First-principles data

hexagonal barium chromium oxide BaCrO3 [#194] / r²SCAN+U / volume 13.7 Å³/atom
Y4Rh4Si7 [Cmcm], species: Si / DFT-r2SCAN / energy given off on taking up solid Si 0.23 eV per Si atom / mass that the first step takes up as Si 2.9 %
ZrCuAl [Imma] / DFT-PBEsol / energy of formation -0.41 eV/atom
cubic praseodymium manganese oxide PrMn7O12 [#204] / DFT-r2SCAN / density 5.77 g/cm³ / energy above competing phases 9 meV/atom / states at Fermi level 0.16 per eV per atom
rhombohedral Cl1 Cu1 S3 Sc2 [#166] / r²SCAN+D3 / volume 20.4 Å³/atom
double perovskite La2MgTiO6 / DFT-PBE / volume 12.5 Å³/atom; vs observed: volume = 12.10 Å³/atom (diffraction)
tetragonal Bi1 Br2 Gd1 O2 [#99] / r²SCAN+rVV10 / volume 20.4 Å³/atom
monoclinic calcium manganese oxide Ca4MnO5 [#10] / r²SCAN+U / energy of formation -3.00 eV/atom
K2ReF6 [P-3m1] / r²SCAN+rVV10 / energy of formation -2.80 eV/atom
hexagonal Y-Ni-Sn compound YNi3Sn2 [#189] / DFT-r2SCAN / energy above competing phases 6 meV/atom
cubic cesium chromium chloride Cs2CrCl6 [#225] / r²SCAN+U+rVV10 / largest atomic moment 2.06 μB / magnetisation 0.09 T / lead of parallel spins over the best other order 1 meV per magnetic atom
half-Heusler CePtBi / DFT-r2SCAN / largest atomic moment 0.93 μB / magnetisation 0.00 T / lead of parallel spins over the best other order -1 meV per magnetic atom
cubic Li3 S4 Sb1 [#217] / DFT-HSE06 / computed band gap 3.00 eV
monoclinic K3 O8 P2 Sm1 [#11] / r²SCAN0 (remark: 4f levels left out) / computed least direct gap 8.10 eV
tetragonal ordered Ta0.5Nb0.5N [#121] / DFT-PBEsol / volume 10.5 Å³/atom
tetragonal Cd1 Cu2 S4 Si1 [#121] / DFT-HSE06 / computed least direct gap 2.36 eV; vs observed: Cd1 Cu2 S4 Si1 (orthorhombic, Pmn21): band gap = 2.45 eV
Os3Sb2As4 [P21] / DFT-HSE06 / computed band gap 1.13 eV
monoclinic Ni3 Sb2 Te2 [#8] / DFT-r2SCAN / net moment 0.00 μB/atom
monoclinic molybdenum ruthenium hydride MoRu5H2 [#8] / DFT-PBE / computed band gap 0.00 eV
orthorhombic Ba1 F1 O3 P1 [#62] / r²SCAN+rVV10 / net moment 0.00 μB/atom
cubic beryllium manganese oxide Be3MnO4 [#215] / r²SCAN+U / largest atomic moment 3.85 μB / magnetisation 0.00 T / lead of parallel spins over the best other order -14 meV per magnetic atom
tetragonal barium cadmium antimonide BaCdSb2 [#139] / r²SCAN+rVV10 / volume 31.8 Å³/atom
tetragonal beryllium tantalum oxide BeTa2O6 [#136] / DFT-r2SCAN / volume 10.4 Å³/atom
tetragonal silver fluoride AgF2 [#140] / DFT-HSE06 / computed band gap 1.95 eV; vs observed: AgF2 (alpha-AgF2, Pbca): band gap = 2.2 eV (ceramic, spectroscopic ellipsometry)